Simulation summary

Task: estimate the MACE-MPA-0 (machine-learned potential) result for gallium orthotantalate in #65 (remark: without LO-TO splitting).
Answer: highest zone-center phonon 778 cm⁻¹

Q: What does r2SCAN give for Ag2SrS2 in #141 (+2% axial strain along [110] at fixed cross-section) (remark: without LO-TO splitting)?
A: The highest zone-center phonon is 336 cm⁻¹.

Task: estimate the WC result for β-HgS in F-43m (+3% biaxial strain in the (001) plane) (remark: doubtful: the pseudopotential, basis or grid may have caused an error; without LO-TO splitting).
Answer: highest zone-center phonon 213 cm⁻¹
In the lab, HgS (F-43m) shows a highest zone-centre phonon of 177 cm⁻¹ (film, optical spectra).

Q: What does r2SCAN give for Al5P3Sb2 in R3m (remark: without LO-TO splitting)?
A: The highest zone-center phonon is 456 cm⁻¹.

Q: What does HSE06 give for ZnSr2Ba in #139 (remark: without LO-TO splitting)?
A: The highest zone-center phonon is 105 cm⁻¹.

Q: What does GAM give for ZnHg2CdTe4 in #115 (+2% biaxial strain parallel to (110)) (remark: doubtful: differences from other cells or methods may come from unequal k-meshes, smearings or other settings; without LO-TO splitting)?
A: The highest zone-center phonon is 146 cm⁻¹.

Task: estimate the PET-OMAD-S+D3(BJ) (machine-learned potential) result for gamma-indium(II) selenide in #160 (shear strain of +4.5% between the [1-100] and [0001] directions) (remark: without LO-TO splitting).
Answer: highest zone-center phonon 228 cm⁻¹
When unstrained InSe (γ (3R), R3m) is measured, the highest zone-centre phonon is 225 cm⁻¹ (single crystal, A1 nonpolar mode, Raman scattering).

Q: What does PBEsol give for Sc4Ba3O9 in #148 (remark: without LO-TO splitting)?
A: The highest zone-center phonon is 717 cm⁻¹.

Task: estimate the PBEsol result for A15 Mo3Sn in Pm-3n (+0.8% biaxial strain in the (110) plane) (remark: without LO-TO splitting).
Answer: highest zone-center phonon 242 cm⁻¹

Q: What does CHGNet 0.3.0 (machine-learned potential) give for Pd3Co in #123 (+2% (001) biaxial strain, out-of-plane dimension fixed) (remark: without LO-TO splitting)?
A: The highest zone-center phonon is 159 cm⁻¹.

Task: estimate the PBEsol result for CdAl2SiN4 in I-42m (at 10 GPa) (remark: without LO-TO splitting).
Answer: highest zone-center phonon 879 cm⁻¹

Task: estimate the HSE06 result for AgIrTi4 in #123 (8 GPa) (remark: without LO-TO splitting).
Answer: highest zone-center phonon 386 cm⁻¹

Q: What does PBEsol give for NbK3SeTe3 in #160 (remark: without LO-TO splitting)?
A: The highest zone-center phonon is 312 cm⁻¹.

Q: What does PET-OMAD-S (machine-learned potential) give for GaY3Se2 in #71 (remark: without LO-TO splitting)?
A: The highest zone-center phonon is 203 cm⁻¹.

Q: What does PBEsol give for Pb3SiGe4 in #38 (remark: without LO-TO splitting)?
A: The highest zone-center phonon is 300 cm⁻¹.

Task: estimate the PBEsol result for GaAl3N3As in P3m1 (-0.8% biaxial strain in the (0001) plane) (remark: without LO-TO splitting).
Answer: highest zone-center phonon 704 cm⁻¹

Q: What does HSE12+SOC give for Y2NBi in #129 (remark: without LO-TO splitting)?
A: The highest zone-center phonon is 517 cm⁻¹.

Q: What does PBEsol give for Hg3GaAu4Mg4 in #215 (remark: without LO-TO splitting)?
A: The highest zone-center phonon is 233 cm⁻¹.

Q: What does r2SCAN give for SrClBr in R-3m (+1% biaxial strain in the (11-20) plane) (remark: without LO-TO splitting)?
A: The highest zone-center phonon is 174 cm⁻¹.

Q: What does PBEsol give for rock salt strontia in #225 (16 GPa) (remark: without LO-TO splitting)?
A: The highest zone-center phonon is 283 cm⁻¹.
In the lab, SrO (Fm-3m) at ambient pressure shows a highest zone-centre phonon of 227 cm⁻¹ (infrared dielectric response).

Task: estimate the HSE06+D3(BJ) result for Ga4Se3S in #186 (remark: without LO-TO splitting).
Answer: highest zone-center phonon 344 cm⁻¹
In the lab, Ga4Se3S (alloy, P-6m2) shows a highest zone-centre phonon of 324.9 cm⁻¹ (300 K, Raman scattering).

Task: estimate the HSE06 result for Ag2RuSc3 in #123 (+2% axial strain along [001] at fixed cross-section) (remark: without LO-TO splitting).
Answer: highest zone-center phonon 297 cm⁻¹

Q: What does PET-OMAD-S (machine-learned potential) give for SnInTi6 in #200 (remark: without LO-TO splitting)?
A: The highest zone-center phonon is 274 cm⁻¹.

Q: What does LDA give for Sc2SeTe2 in #166 (shear strain of +2.25% between the [1-100] and [11-20] directions) (remark: without LO-TO splitting)?
A: The highest zone-center phonon is 251 cm⁻¹.

Q: What does HSE06 give for FeCrV4 in #123 (+2% (001) biaxial strain, out-of-plane dimension fixed) (remark: without LO-TO splitting)?
A: The highest zone-center phonon is 357 cm⁻¹.

Task: estimate the MACE-MPA-0 (machine-learned potential) result for ZrLiSe2 in #164 (uniaxially strained by -0.75% along [0001]) (remark: without LO-TO splitting).
Answer: highest zone-center phonon 311 cm⁻¹

Task: estimate the MACE-MPA-0 (machine-learned potential) result for Sr2GaBiO6 in C2/m (remark: without LO-TO splitting).
Answer: highest zone-center phonon 618 cm⁻¹

Task: estimate the HSE06 result for Cs2RbTlCl4 in I4/mmm (-1% uniaxial strain along [001]) (remark: without LO-TO splitting).
Answer: highest zone-center phonon 137 cm⁻¹

Task: estimate the PET-MAD-S 1.6 (machine-learned potential) result for V2TiSi2 in #127 (remark: without LO-TO splitting).
Answer: highest zone-center phonon 515 cm⁻¹

Q: What does r2SCAN+D3(BJ) give for 3R-molybdenum(IV) selenide in #160 (uniaxially strained by -2% along [11-20]) (remark: without LO-TO splitting)?
A: The highest zone-center phonon is 356 cm⁻¹.
Experiment gives MoSe2 (bilayer, P63/mmc) a highest zone-centre phonon of 354 cm⁻¹ (few layers, 2 layers, 4 K, near-resonant Raman).

Task: estimate the HSE06 result for LaSc2NC2 in P-3m1 (on the lattice of LaSc2NO2) (remark: without LO-TO splitting).
Answer: highest zone-center phonon 598 cm⁻¹

Task: estimate the PET-OMAD-S (machine-learned potential) result for HgZnBe2S4 in #111 (-1% biaxial strain parallel to (001)) (remark: without LO-TO splitting).
Answer: highest zone-center phonon 552 cm⁻¹